r2SCAN predicts that trigonal ordered Sc0.5Al0.5N (space group P3m1, trigonal) (-0.75% uniaxial strain along [0001]) has a volume of 12.3 Å^3/atom. PBE predicts that monoclinic ordered Sn0.0625Si0.4375Ge0.5 (space group Cm, monoclinic) (+2.4% biaxial strain in the (100) plane) has a volume of 23.7 Å^3/atom. PET-OMat-S (machine-learned potential) gives GeSi3C3Sn (space group P3m1) a volume of 14.2 Å^3/atom. PBEsol predicts that hexagonal KNbSe2 (potassium niobium selenide) (space group P6_3/mmc, hexagonal) (-2% biaxial strain in the (0001) plane) has a volume of 21.4 Å^3/atom. In the lab, unstrained KNbSe2 (P63/mmc) shows a volume of 22.34 Å³/atom (diffraction). PBE predicts that rhombohedral ScBi2FeO6 (scandium bismuth iron oxide) (space group R3, rhombohedral) has a volume of 13.6 Å^3/atom. PBEsol+D3 predicts that trigonal ordered Na0.5Li0.5S (space group P3m1, trigonal) has a volume of 18.5 Å^3/atom. PET-OMAD-S (machine-learned potential) predicts that InGaSb2 (space group P3m1) (-3% uniaxial strain along [1-100]) has a volume of 31.1 Å^3/atom. PBEsol predicts that rhombohedral Sc2BiAlO6 (scandium bismuth aluminum oxide) (space group R3, rhombohedral) has a volume of 11.8 Å^3/atom. PBEsol predicts that rock-salt ScS (space group Fm-3m) has a volume of 17.0 Å^3/atom. In experiments on ScS (Fm-3m), the volume is 17.23 Å³/atom (diffraction). LDA gives tetragonal LuSi2NbO8 (space group I-4m2, tetragonal) a volume of 10.6 Å^3/atom. PET-OMat-S (machine-learned potential) gives Fe2AsSb (space group Amm2) (+3% biaxial strain in the (001) plane) a volume of 16.4 Å^3/atom. PBEsol gives B1 lead telluride (+1.2% uniaxial strain along [001]) a volume of 33.6 Å^3/atom. Experimentally, unstrained PbTe (Fm-3m) has a volume of 33.36 Å³/atom (120 K, diffraction). BLYP predicts that trigonal ordered Mg0.5Cd0.5S (space group P3m1, trigonal) has a volume of 26.0 Å^3/atom. rSCAN gives cubic Ba2SnTiO6 (barium tin titanium oxide) (space group Fm-3m, cubic) a volume of 13.4 Å^3/atom. PBE predicts that hexagonal cobalt(II) telluride (CoTe) (space group P6_3/mmc, hexagonal) has a volume of 17.8 Å^3/atom. PET-OMat-S (machine-learned potential) gives AlB2-type yttrium diboride a volume of 12.1 Å^3/atom. Measurements on it find a volume of 12.12 Å³/atom (diffraction). PBE gives tetragonal intermetallic CeRhIn5 (space group P4/mmm, tetragonal) (-3.6% biaxial strain in the (001) plane) a volume of 23.0 Å^3/atom. PBE gives Cs2Zn3N2Te (space group P6/mmm) a volume of 31.3 Å^3/atom. LDA gives SnSb7 (space group R-3) a volume of 28.0 Å^3/atom. AM05 gives tetragonal intermetallic Zn3Sn (space group I4/mmm, tetragonal) a volume of 16.8 Å^3/atom. PBE+D3(BJ) predicts that hexagonal InVP2Br2 (space group P-6m2, hexagonal) (-1% uniaxial strain along [1-100]) has a volume of 22.7 Å^3/atom. CHGNet 0.3.0+D3(BJ) (machine-learned potential) gives In5Sc3N8 (space group Cmm2) (-1.5% biaxial strain in the (010) plane) a volume of 15.1 Å^3/atom. PBEsol gives Ti3PtSi4 (space group Pm) (-1% uniaxial strain along [001]) a volume of 14.4 Å^3/atom. r2SCAN+rVV10 gives orthorhombic YPb2TaO6 (yttrium lead tantalum oxide) (space group Amm2, orthorhombic) a volume of 15.3 Å^3/atom.